DFT results

We ran DFT (r2SCAN) on the 119Sn Mössbauer spectrum of MgNiIrSn [I-4m2] and found that its isomer shift against CaSnO3 or SnO2 (Sn) is 1.23 mm/s, its quadrupole splitting (Sn) is 0.10 mm/s, its field gradient Vzz (Sn) is -1.25 ×10²¹ V/m² and its field gradient's asymmetry (Sn) is 0.00.
When CsInPu2Cl8 [P2/m] is calculated with r2SCAN+rVV10, the volume is 33.8 Å³ per atom.
When Y2Ni2Ag3 [Cmmm] is calculated with DFT (r2SCAN), the formation energy is -0.28 eV per atom.
We ran DFT (r2SCAN) on Li2CaTiO4 [I-42m] and found that its volume is 11.1 Å³ per atom.
In experiments on Bi2Se3 (R-3m), the hole mass is 0.24 m_e (in the basal plane, magneto-transport). When Bi2Se3 [P21/m] is calculated with r2SCAN+rVV10, the hole mass (along b) is 0.63 m_e, the hole mass (along a) is 0.80 m_e and the hole mass (normal to the ab plane) is 5.1 m_e.
We ran DFT (r2SCAN) on SrGa2Al3 [C2/m] and found that its mean Bader charge (Sr) is 1.36 e, its mean Bader charge (Ga) is -1.57 e and its mean Bader charge (Al) is 0.60 e.
When RbMnCrSe3 [P21/m] is calculated with hybrid DFT (HSE06), the calculated least direct gap is 1.94 eV.
We ran DFT (r2SCAN) on Pd3PtSn [Pnma] and found that its mean interband ε2 from 800 to 2500 nm is 57.